## MgO (Fm-3m), vacancy on Mg's site, charge -2, no free-carrier scattering
r²SCAN + T-matrix and Boltzmann transport results
remark: this method missed its lab check on dopants that give free carriers; the defect's scattering is probably a little low; the change in the bonds probably reaches beyond the atoms calculated; a lower structure may have been missed; this charge state may not be the stable one
defect concentration n_d that lowers κ_L by 10% at room temperature: 3.4e+19 per cm³
defect concentration n_d that lowers κ_L by 50% at room temperature: 5.5e+20 per cm³

## bare Ru(0001), Si atom (bonded to 2 N and 2 C) of intact adsorbed SiMe2(NMe2)2, coverage 0.99 per nm²
r²SCAN ΔSCF on r²SCAN+rVV10 geometries results
remark: not checked against measurements
initial-state part of the Si 2p3/2 shift (relative to Si bonded to 2 N and 2 C in gaseous SiMe2(NMe2)2, after adding the adsorbate-free surface's work function): 2.99 eV

## gaseous ClO2, name: chlorine dioxide
binary-encounter-Bethe (BEB) theory on Hartree-Fock orbitals with an ωB97M-V threshold results
remark: not checked against measurements; its ionization threshold is unsure
total electron-impact ionization cross section at 12 eV: 0.0464 Å²
total electron-impact ionization cross section at 15 eV: 0.266 Å²
total electron-impact ionization cross section at 20 eV: 0.982 Å²
total electron-impact ionization cross section at 30 eV: 2.57 Å²
total electron-impact ionization cross section at 50 eV: 4.26 Å²
total electron-impact ionization cross section at 70 eV: 4.90 Å²

## gaseous Co(SiCl3)(CO)4, name: tetracarbonyl(trichlorosilyl)cobalt
ωB97M-V//ωB97X-D3(BJ) results
Co 3d component of the MO emptied upon vertical ionization: 67 %
C 2p component of the MO emptied upon vertical ionization: 13 %
O 2p component of the MO emptied upon vertical ionization: 11 %
C 2s component of the MO emptied upon vertical ionization: 5 %
hole-orbital RMS radius (vertical ionisation): 1.4 Å

## amorphous In-Ga-Zn oxide (In:Ga:Zn = 1:1:4), Zn atom (bonded to 3 O; 3.74 Å from the defect) at an O vacancy (charge 0; the missing O was bonded to 1 In, 1 Ga and 1 Zn; nearest metals In at 1.1 Å, Zn at 1.8 Å, Ga at 2.9 Å, Zn at 3.1 Å and Zn at 3.3 Å)
HSE06 on r²SCAN geometries results
remark: such values missed their lab check; a learned potential made the glass
⁶⁷Zn NMR quadrupolar coupling parameter C_Q: 54.5 MHz

## single Tl atom inserted into an amorphous SiCN:H network with 39 at.% H, averaged over cells with only the lowest-energy site of each counted
r²SCAN+rVV10 on r²SCAN geometries results
remark: not checked against measurements; the glass is a bond-switching model
(+/0) charge transition level above the VBM: 2.32 eV

## β-Si3N4(0001) with NH2 and NH coverages of 6.0 and 6.0 nm⁻², band of the antisymmetric Si-N stretch of NH bonded to two Si (one mode per cell) at the reacting site after the step N-H* + SiH2I2 → N-SiH2I* + HI, lateral cell size 1.5 nm²
PBEsol results
remark: not checked against measurements; the product may have lower forms; rough, from few k-points
IR intensity per cell summed over both in-plane directions: 26 km/mol

## Ba/W co-substituted Pca2₁ ZrO2 (Ba on 6.25% of cation sites, W on 6.25% of cation sites), 0 GPa, Zr28Ba2W2O64 quasirandom supercell, single configuration
r²SCAN results
remark: the polar phase is strongly distorted; linear only in small fields; functionals disagree widely
⟨ε^S⟩, static relative permittivity: 55.2
long-axis (a) static dielectric constant, strain-clamped: 25.6
strain-clamped static dielectric constant ε_bb: 45.2
static dielectric constant along the polar c axis at fixed strain: 94.9

## IrSi(011) surface (Pnma, orthorhombic), outer planes as cut: Si2/Si2/Ir2/Ir2 at depths of 0.0/1.1/1.9/2.1 Å, axes: 5.6 × 3.3 × 6.3 Å
RPBE//rev-vdW-DF2 results
remark: not checked against measurements
work function Φ: 4.5 eV
measured: IrSi (Pnma): work function = 5.08 eV (photoemission in UHV)

## SiH3CH2CHCH2(ads) → SiH2CH2CHCH2(ads) + H(ads) on CoSi(100) with mixed Co/Si termination
rev-vdW-DF2 results
remark: this method missed its lab check; the barrier may be too low, as DFT didn't follow the whole path; it probably has a faster way to split
activation energy from the adsorbed reactant: 0.24 eV
transition-state energy referenced to the vapour-phase reactant: -1.98 eV

## AsH2(SiH3) → AsH2 + SiH3 (gas phase)
r²SCAN-D4//ωB97X-D3(BJ) results
remark: not checked against measurements
bond dissociation energy D_0: 2.62 eV

## one manganese atom on an unsupported 1T-PtS2 monolayer with two sulfur vacancies, one on each side, at the closest possible distance
RPBE on r²SCAN+rVV10 geometries results
remark: the same calculation in r2SCAN+rVV10 missed its lab check; the empty opening is metastable; a lower state that displaces an atom of the sheet isn't counted
maximum binding energy over all sites, relative to the free atom (positive = bound): 3.16 eV
lowest-energy-site energy with respect to an adatom on the pristine monolayer: -0.89 eV

## gas-phase formation of BCl2NHNH2 and HCl from BCl3 and N2H4 by protonolysis
transition-state theory with Eckart tunneling on r²SCAN-D4//ωB97X-D3(BJ) results
remark: the same calculation in ωB97M-V missed its lab check on rates
log₁₀ of the rate coefficient in cm³ molecule⁻¹ s⁻¹ at 100 °C in the high-pressure limit: -12.6
log₁₀ of the rate coefficient in cm³ molecule⁻¹ s⁻¹ at 200 °C in the high-pressure limit: -12.8
log₁₀ of the rate coefficient in cm³ molecule⁻¹ s⁻¹ at 300 °C in the high-pressure limit: -12.9
log₁₀ of the rate coefficient in cm³ molecule⁻¹ s⁻¹ at 400 °C in the high-pressure limit: -13.0

## amorphous indium-gallium oxide (1:2 In:Ga), O atom (bonded to 2 In and 1 Ga at 1.86 to 2.19 Å), defect-free, melt-quenched sample 1
HSE06 on r²SCAN geometries results
remark: such values missed their lab check; a learned potential made the glass
electric quadrupole coupling constant C_Q of the O-17 nucleus: 4.34 MHz

## W substitution for Si at the (110) TB in MnP-type NiSi, solute at the Si site with the most free volume, 1 atom per 0.68 nm²
r²SCAN results
remark: not checked against measurements
segregation energy from substitutional solution in the NiSi bulk (negative when the solute is bound): -0.30 eV

## a-InGaZnO (In:Ga:Zn = 1:1:2), Ga atom (bonded to 4 O; 3.52 Å from the defect) at interstitial H (charge -1; as H on metal; nearest metals Zn at 1.7 Å, Ga at 1.7 Å, Zn at 2.9 Å, Zn at 3.0 Å and In at 3.3 Å)
r²SCAN results
remark: such values missed their lab check; a learned potential made the glass; usually not the lowest form at this charge; includes a lasting rearrangement of the glass
⁷¹Ga QCC (C_Q): 7.7 MHz
EFG asymmetry parameter η: 0.37

## the reaction CH3CH(CH3)N* → CH3C(CH3)N* + H* on Al-terminated θ-CuAl2(001)
r²SCAN+rVV10//rev-vdW-DF2 results
remark: not checked against measurements
reaction energy relative to isolated adsorbed species, without coadsorbate interactions: 0.99 eV

## zinc-blende GaP, W incorporated on the Ga sublattice (W_Ga), M_tot = 1 μ_B at q = 0, M_tot = 0 μ_B at q = -1
DD-r²SCAN results
mass-weighted displacement ΔQ between charge states 0 and -1: 0.92 amu^½ Å
largest atomic displacement between the 0 and -1 charge states: 0.03 Å

## gas-phase dissociative ionization e⁻ + ZrEt → Zr + C2H5⁺ + 2 e⁻
ωB97M-V//ωB97X-D3(BJ) results
remark: not checked against measurements; a ground state's spin is unsure; an atom's spin-orbit lowering may be too small
thermochemical threshold at 0 K: 10.33 eV

## B2 NiAl (Pm-3m, cubic), In incorporated on the Ni sublattice (In_Ni)
PBEsol results
remark: not checked against measurements
elastic dipole P, with P_ij = P δ_ij (positive for expansion of the host): 14.6 eV

## interstitial H near the interface of HfO2/SiO2 on Si(110), 2.3 Å into the amorphous HfO2 from interface 3, the second interface of SiO2 with HfO2, bonded to 1 O at charge +1, bonded to 3 Hf at charge -1, Fermi level at the VBM of Si, against H2 molecules
HSE06 results
remark: one site in one model; not checked against measurements
formation energy of the defect with charge q = 0: 2.38 eV
formation energy of the defect with charge q = -1: 1.87 eV

## a-InGaZnO4 at a low density of 5.24 g/cm³, In atom (neighbours O at 2.06, 2.13, 2.13, 2.17 and 2.21 Å; nearest metal Zn at 2.91 Å; 6.48 Å from the defect) at an O vacancy holding one H (charge 0; as H on metal; the missing O was bonded to 1 In, 1 Ga and 1 Zn; nearest metals Zn at 1.9 Å, In at 2.3 Å, Ga at 3.2 Å, In at 3.7 Å and In at 3.8 Å)
r²SCAN results
remark: a learned potential made the glass; it may ionize in a larger cell; this form is never the stable one in HSE06
s-like net spin within the atom's PAW radius: 0.015 electrons
p-orbital spin population in the atom's PAW sphere: 0.001 electrons
on-site d spin population (PAW sphere): 0.000 electrons

## bare Pt(111), C atom (in C10H9Ru; bonded to 2 C and Ru, and to Pt of the surface) of the adsorbed product of the step RuCp2 → C10H9Ru* + H* (RuCp2 dissociates at a C-H bond of a ring), coverage 0.94 per nm²
PBEsol ΔSCF on r²SCAN+rVV10 geometries results
remark: not checked against measurements; the program warned about the relaxation's electronic state; the product may have lower forms
ΔBE(C 1s) vs. C bonded to H, 2 C and Ru in RuCp2(g) after adding Φ of the adsorbate-free surface: 0.08 eV

## isolated neutral Sc–Xe atom pair, lowest electronic state found, unrestricted calculation
scalar-relativistic r²SCAN results
net unpaired electron count at an internuclear distance of 0.8 Å: 1
net unpaired electron count at an internuclear distance of 0.9 Å: 1
net unpaired electron count at an internuclear distance of 1 Å: 3
net unpaired electron count at an internuclear distance of 1.1 Å: 5
net unpaired electron count at an internuclear distance of 1.2 Å: 5
net unpaired electron count at an internuclear distance of 1.3 Å: 3